Simulation summary

[LDA+U] Fe4NiMgO8 (No. 160), -2.4% equibiaxial strain in (0001), other strain components zero (remark: not the ground state): net magnetization = 1.57 μB per atom [observed: Fe4NiMgO8 (alloy, Fd-3m): saturation moment per atom = 0.2132 μB (nanostructure, 5 K, SQUID saturation magnetization)]
[LDA] Sn2Se3Te, 2D slab: average DOS within approximately ±0.2 eV of the Fermi level = 0.232 states/eV per atom